{"compound": "wurtzite-derived Mg2PN3", "system": "As atom occupying a P lattice site (AsP), 12.5% As-doped", "measured": "undoped Mg2PN3 (Cmc21): band gap = 5.3 eV (powder, N K-edge X-ray emission and absorption spectroscopy)", "method": "r²SCAN+D3(BJ)", "remark": "doubtful: the cell isn't fully relaxed", "calculated widest gap near the Fermi level [eV]": 4.206, "calculated gap between filled and empty levels [eV]": 4.206}
{"compound": "zinc oxide ZnO2", "space_group": "Pa-3, no. 205", "system": "As atom occupying an O lattice site (AsO), substitution level 1/32", "measured": "ZnO2 (Pa-3): band gap = 4.6 eV (nanostructure, optical absorption)", "method": "DFT-HSE06", "calculated widest gap near the Fermi level [eV]": 2.389, "calculated gap between filled and empty levels [eV]": 0.637, "net spin moment of the cell [μB]": 1, "largest spin moment on one atom [μB]": 0.285}
{"compound": "CoP2O7", "space_group": "C2, no. 5", "system": "neutral P vacancy defect (VP), 30-atom simulation cell", "method": "PBE0-1/3", "remark": "doubtful", "calculated widest gap near the Fermi level [eV]": 2.312, "calculated gap between filled and empty levels [eV]": 2.312}
{"compound": "VAl4O7", "space_group": "Cmcm", "method": "r²SCAN0", "remark": "doubtful", "calculated widest gap near the Fermi level [eV]": 3.594}
{"compound": "lutetium gold antimonide Lu3Au3Sb4", "space_group": "I-43d, no. 220", "system": "Sc atom occupying a Lu lattice site (ScLu), substitution level 1/12", "method": "DFT-HSE06", "calculated widest gap near the Fermi level [eV]": 0.964, "calculated gap between filled and empty levels [eV]": 0.964}
{"compound": "potassium iridium oxide K3Ir2O6", "space_group": "R-3, no. 148", "method": "r²SCAN+D3(BJ)-ATM", "calculated widest gap near the Fermi level [eV]": 0.260, "calculated gap between filled and empty levels [eV]": 0.061}
{"compound": "calcium vanadium oxide CaV2O5", "space_group": "Pmmn, no. 59", "system": "Fe atom occupying a Ca lattice site (Fe_Ca), substitution level 1/4", "method": "DFT-HSE06", "remark": "not the ground state", "calculated widest gap near the Fermi level [eV]": 2.787, "calculated gap between filled and empty levels [eV]": 2.787, "net spin moment of the cell [μB]": 12, "largest spin moment on one atom [μB]": 3.700}
{"compound": "beta-MgMoO4", "measured": "band gap = 4.97 eV (single crystal, optical absorption edge)", "method": "DSH", "calculated widest gap near the Fermi level [eV]": 6.846, "calculated gap between filled and empty levels [eV]": 6.846}
{"compound": "indium gallium aluminum antimonide InGa2AlSb4", "space_group": "P-42m, no. 111", "system": "Sn atom occupying a Ga lattice site (SnGa), substitution level 1/8", "method": "DFT-HSE06", "calculated widest gap near the Fermi level [eV]": 0.513, "calculated gap between filled and empty levels [eV]": 0.000}
{"compound": "cesium sodium iron bromide Cs2NaFeBr6", "space_group": "I4/mmm, no. 139", "system": "neutral Na interstitial (Na_i), 30-atom simulation cell", "method": "DD-RSH-CAM", "remark": "not the ground state; doubtful", "calculated widest gap near the Fermi level [eV]": 3.362}
{"compound": "ZrBr2I2", "space_group": "P-1, no. 2", "system": "vanadium atom occupying a Zr lattice site, substitution level 1/6", "method": "DD-r²SCANH", "remark": "doubtful", "calculated widest gap near the Fermi level [eV]": 2.148}
{"compound": "SiN2", "space_group": "Pa-3", "system": "Ni substituting for Si, 1 in 16", "method": "DFT-HSE06", "calculated widest gap near the Fermi level [eV]": 3.667, "calculated gap between filled and empty levels [eV]": 3.072}
{"compound": "cubic perovskite KTaO3", "system": "Ge atom occupying a Ta lattice site (GeTa), substitution level 1/7", "measured": "undoped KTaO3 (Pm-3m): band gap = 3.6 eV (powder, diffuse reflectance absorption spectroscopy)", "method": "DFT-HSE06", "calculated widest gap near the Fermi level [eV]": 3.911, "calculated gap between filled and empty levels [eV]": 0.000}
{"compound": "BaCoP2O7", "space_group": "P-1, no. 2", "system": "Sn atom occupying a P lattice site (SnP) (site 2 of 2), substitution level 1/8", "method": "DFT-HSE06", "calculated widest gap near the Fermi level [eV]": 2.035, "calculated gap between filled and empty levels [eV]": 2.035, "net spin moment of the cell [μB]": 13, "largest spin moment on one atom [μB]": 3.044}
{"compound": "indium gallium aluminum arsenide In5GaAl2As8", "space_group": "Pm, no. 6", "method": "DFT-HSE06", "calculated widest gap near the Fermi level [eV]": 0.909, "calculated gap between filled and empty levels [eV]": 0.909}
{"compound": "barium titanium oxide BaTiO3", "space_group": "C2221, no. 20", "system": "Sc atom occupying a Ba lattice site (ScBa) (site 2 of 2), substitution level 1/6", "measured": "undoped BaTiO3 (P4mm): band gap = 3.1 eV (powder, diffuse reflectance)", "method": "PBEsol+U", "calculated widest gap near the Fermi level [eV]": 2.525, "calculated gap between filled and empty levels [eV]": 0.000}